DFT results

Calculations on Ti₂InN MAX phase with DFT-r2SCAN yield a lattice constant a of 3.073 angstrom, a unit-cell edge length c of 14.04 angstrom, a theoretical density of 6.495 g cm⁻³, a ⟨d_NN⟩ of 2.318 angstrom, a shortest bond length from Ti to its first coordination sphere of 2.099 angstrom and a maximum first-shell Ti–neighbour separation r_max of 2.099 angstrom. Experiment gives it a = 3.07, c = 13.97 Å (hexagonal) and a density of 6.54 g/cm³ (theoretical density from lattice parameters).
Calculations on WRu₂Zn (Fm3̄m, cubic) with DFT-r2SCAN yield a lattice constant a of 6.077 angstrom, a theoretical density of 13.36 g cm⁻³ and a ⟨d_NN⟩ of 2.632 angstrom.
With DFT-HSE06, we obtain for Cd3BeS2Te2 (Pm) a lattice constant a of 7.294 angstrom, a unit-cell parameter b of 4.228 angstrom, a unit-cell edge length c of 7.439 angstrom, a theoretical density of 5.135 g cm⁻³, a ⟨d_NN⟩ of 2.415 angstrom and a conventional unit cell angle β of 110.3 °.
Calculations on In₅AlP₂As₄ (P4mm, tetragonal) (+1% uniaxial deformation along [110]) with DFT-PBEsol yield a lattice constant a of 3.928 angstrom, a unit-cell edge length c of 16.62 angstrom, a theoretical density of 6.235 g cm⁻³, a ⟨d_NN⟩ of 2.683 angstrom, a shortest bond length from Al to its first coordination sphere of 2.542 angstrom and a maximum first-shell Al–neighbour separation r_max of 2.794 angstrom.
Calculations on Cl (Cmce, orthorhombic) (under 6 GPa pressure) with HSE06+D3 yield a lattice constant a of 5.691 angstrom, a unit-cell parameter b of 3.842 angstrom, a unit-cell edge length c of 7.771 angstrom, a theoretical density of 2.772 g cm⁻³, a ⟨d_NN⟩ of 1.968 angstrom and a shortest bond length from Cl to its first coordination sphere of 1.968 angstrom. Experimentally, Cl (Cmce) has a = 6.293, b = 4.536, c = 8.162 Å (160 K, diffraction, on the paper's own axes). Experimentally, Cl2 (solid, Cmce) at ambient pressure has a density of 2.038 g/cm³ (solid at melting point).
Calculations on C₆N₄ (P2₁/c, monoclinic) with HSE06+D3 yield a lattice constant a of 6.991 angstrom, a unit-cell edge length c of 9.621 angstrom, a theoretical density of 1.336 g cm⁻³, a ⟨d_NN⟩ of 1.194 angstrom, a conventional unit cell angle β of 129.6 ° and a minimum nearest-neighbour distance for C of 1.152 angstrom.
Calculations on In₆TeSe₂S₃ (P3m1, trigonal) (-1% uniaxial deformation along [112̄0]) with HSE06+D3 yield a lattice constant a of 3.999 angstrom, a unit-cell edge length c of 25.60 angstrom, a theoretical density of 5.048 g cm⁻³, a ⟨d_NN⟩ of 2.609 angstrom, a shortest bond length from In to its first coordination sphere of 2.542 angstrom and a maximum first-shell In–neighbour separation r_max of 2.798 angstrom.
Calculations on ordered Si₀.₅Sn₀.₅ (P6₃mc, hexagonal) ((0001) plane strained biaxially by +2%) with DFT-r2SCAN yield a lattice constant a of 4.322 angstrom, a unit-cell edge length c of 6.949 angstrom, a theoretical density of 4.337 g cm⁻³, a ⟨d_NN⟩ of 2.623 angstrom, a shortest bond length from Si to its first coordination sphere of 2.623 angstrom and a maximum first-shell Si–neighbour separation r_max of 2.636 angstrom.